| formula | symmetry | system | observed | method | result |
|---|---|---|---|---|---|
| ferroelectric LiNbO3 | R3c | -1% biaxial strain in the (0001) plane | unstrained LiNbO3 (R3c): thermal conductivity 4.18 W/(m K), thermal conductivity 4.5 W/(m K) (single crystal, in the basal plane, 300 K), thermal conductivity 4.4 W/(m K) (single crystal, along c, 300 K) | r²SCAN | lowest optical phonon at the zone centre (negative if imaginary) 160.6 cm⁻¹; mean lattice thermal conductivity at 300 K 5.240 W/(m K); lattice thermal conductivity across the c axis at 300 K 4.806 W/(m K); lattice thermal conductivity along the c axis at 300 K 6.107 W/(m K); mean lattice thermal conductivity at 300 K with a single isotope of each element 5.251 W/(m K) |
| GaAl3As4 | P-43m | -3% biaxial strain in the (001) plane | - | r²SCAN | density 4.234 g/cm³; mean distance to the nearest neighbour 2.430 Å; shortest distance from Ga to its first shell of neighbours 2.436 Å; longest distance from Ga to its first shell of neighbours 2.436 Å; strain normal to the (001) plane 2.741 % |
| K2AcLuSe4 | P2/m, no. 10 | - | - | GGA-PBEsol | static dielectric constant 13.5 |
| MgTe | Fm-3m | - | MgTe (F-43m): band gap 3.5 eV (quoted in the Experimental column of Table 1) | MN12-SX | computed band gap 1.69 eV |